Within Stillinger-Weber (force field), Hg4Se5Zn (space group R3m) (uniaxial [0001] strain of +1%) is found to have an elastic strain energy of 0.503 meV atom⁻¹ and a uniaxial stress σ (positive in tension) of 0.606 GPa.
Al2GaIn2Sb5 (space group Cm) was studied in optB88-vdW (remark: doubtful: the gap is so narrow that the bands may be inverted), where its hole conductivity effective mass (directional harmonic mean) equals 0.045 m_0.
orthorhombic CaCl2 (space group Pnnm) was studied in PBEsol, where its volume equals 27.7 Å³/atom. Experiment gives it a volume of 28.09 Å³/atom (diffraction).
NiPd (space group R-3m) was studied in PBEsol, where its DOS within ~0.2 eV of E_F equals 1.594 states/eV per atom, its mean magnitude of the group velocity on the Fermi surface equals 2.915 10⁵ m/s, its spin polarization around the Fermi energy equals -76.22 % and its highest spin magnetic moment among all atomic sites equals 0.803 μ_B.
Within PBEsol, AgAuPb4 (space group I422) is found to have a volume of 25.4 Å³/atom.
hcp Al (space group P6_3/mmc) (relaxed from hcp) was studied in r2SCAN, where its volume equals 15.9 Å³/atom. Measurements on Al (Fm-3m) find a volume of 16.60 Å³/atom (diffraction).
Ge2N4Si (space group P2_1/m) (+1.5% equibiaxial strain in (001), other strain components zero) was studied in r2SCAN (remark: doubtful), where its elastic strain energy equals 7.670 meV atom⁻¹.
wurtzite HgS (space group P63mc) was studied in BLYP, where its minimum optical phonon frequency ω_min at the Γ point (imaginary modes negative) equals 27.35 1/cm.
Within CHGNet 0.3.0 (machine-learned potential), GeSi2 (space group P3m1) (constrained to the SnSi2 lattice) is found to have a Hill-averaged shear modulus G_H of 17.66 GPa, a Hill Young's modulus E_H of 48.55 GPa, a stiffness matrix element C11 of 101.4 GPa, a stiffness matrix element C12 of 54.06 GPa, a stiffness matrix element C13 of 50.87 GPa and a stiffness matrix element C33 of 74.87 GPa.
Within PET-OMAD-S+D3(BJ) (machine-learned potential), HSeY (space group P-6m2) (uniaxial [11-20] strain of +2.4%) (remark: without LO-TO splitting) is found to have a maximum zone-center phonon frequency (no LO-TO splitting) of 1149 1/cm.
Within rVV10, SnO (space group Pmn21) (-3% biaxial strain in the (010) plane) (remark: without LO-TO splitting) is found to have a maximum zone-center phonon frequency (no LO-TO splitting) of 453 1/cm.
Within WC, Al2CoNi (space group P2/m) (-0.75% (010) biaxial strain) is found to have a DOS within ~0.2 eV of E_F of 0.714 states/eV per atom, a mean magnitude of the group velocity on the Fermi surface of 3.423 10⁵ m/s, a spin polarization around the Fermi energy of -26.95 % and a highest spin magnetic moment among all atomic sites of 0.531 μ_B.
Within GFN1-xTB (tight binding), Mo3S3Se5W (space group P3m1) (+3% (0001) biaxial strain) is found to have a calculated minimum direct band gap of 0.695 eV.
Al2O6PbSn (space group P4/mmm) was studied in SevenNet-l3i5 (machine-learned potential) (remark: without LO-TO splitting), where its maximum zone-center phonon frequency (no LO-TO splitting) equals 747 1/cm.
TiAl3C3 (space group P63/mmc) (-1% biaxial strain in the (0001) plane) was studied in PBE, where its length of lattice vector a equals 3.277 angstrom, its cell length c equals 16.43 angstrom, its ρ equals 3.582 g/cc, its average nearest-neighbor distance equals 2.028 angstrom, its shortest Al nearest-neighbour distance equals 1.892 angstrom and its distance from aluminum to the furthest atom in its first coordination sphere equals 2.038 angstrom.
ferroelectric LiNbO3 (space group R3c) was studied in PBE (remark: doubtful: it includes the strain energy of another functional's geometry), where its ΔE relative to C2/m equals -38.92 meV atom⁻¹.